Simulation summary

| Compound | Symmetry | Case | Method | Remark | Volume per atom [Å3/atom] | measured |
|---|---|---|---|---|---|---|
| BiO$_{2}$ | C2/c | -1.6% [100] uniaxial strain | DFT (PBEsol) | - | 14.0 | unstrained BiO2 (C2/c): volume 13.98 Å³/atom (diffraction) |
| MgS | P4/nmm | - | vdW-DF-C09 | doubtful: it relaxed to a cell whose proportions differ from the given one's by over 8% | 19.3 | MgS (Fm-3m): volume 17.61 Å³/atom (diffraction) |
| Sc2ZrIn | P4/mmm | +1% biaxial strain in the (001) plane | HSE06 hybrid DFT | - | 23.3 | - |
| AlAu$_{3}$Zn$_{2}$ | Cmmm | under 7.5 GPa pressure | r2SCAN meta-GGA | - | 15.0 | - |
| AuCaPSr | F$\bar{4}$3m | - | N12-SX | - | 24.5 | - |
| Ag$_{4}$GaInMg$_{2}$ | P4/mmm | - | HSE06 hybrid DFT | - | 18.2 | - |
| AgBrCl | P21/m | -1% uniaxial strain along [010] | rVV10 | - | 26.2 | - |
| GaI$_{2}$ | C2/m | - | HSE06+D3(BJ) | - | 38.9 | GaI2 (R3c): volume 39.97 Å³/atom (diffraction) |
| CdHgSe$_{4}$Zn$_{2}$ | Cm | -2% [100] uniaxial strain | DFT (PBEsol) | - | 25.1 | - |
| galena (PbS) | Fm$\bar{3}$m | - | DFT-LDA | - | 24.5 | volume 25.86 Å³/atom (120 K, diffraction) |
| Co$_{2}$Sn$_{3}$ | P$\bar{3}$m1 | - | DFT (PBEsol) | - | 17.3 | - |
| Be$_{3}$HgS$_{3}$Se | R3m | - | SCAN | - | 17.5 | - |
| BaCaAg2As2 | C2/m | - | DFT (PBEsol) | - | 23.9 | - |
| Ca$_{2}$GaPt$_{2}$ | Immm | - | DFT (PBEsol) | - | 20.7 | - |
| Ta6O | C2/m | +1.2% biaxial strain in the (001) plane | HSE06 hybrid DFT | - | 16.4 | - |
| BaLa$_{2}$Pt | R3m | - | HSE12s | - | 42.3 | - |
| Ag$_{2}$LaPb$_{2}$Sr | P$\bar{3}$m1 | - | r²SCAN+SOC | - | 28.5 | - |
| V5WN6 | P-62m | - | DFT-LDA | - | 8.5 | - |
| AsO$_{6}$SbSc$_{2}$ | R3m | under biaxial strain of +1.6% in the (10$\bar{1}$0) plane | HSE06 hybrid DFT | - | 15.0 | - |
| F$_{6}$KNaTi | P312 | - | DFT-LDA | - | 15.1 | - |
| PbSi3Ge4 | R3m | -0.75% biaxial strain in the (0001) plane | PET-MAD-S 1.6 (machine-learned potential) | - | 23.5 | - |
| AgBiCu | I4mm | - | MS-PBEl | - | 19.6 | - |
| Au$_{10}$MoW | C2/m | - | r2SCAN meta-GGA | - | 17.5 | - |
| BeS$_{2}$Zn | Cm | - | PET-MAD-S 1.6+D3(BJ) (machine-learned potential) | - | 16.6 | - |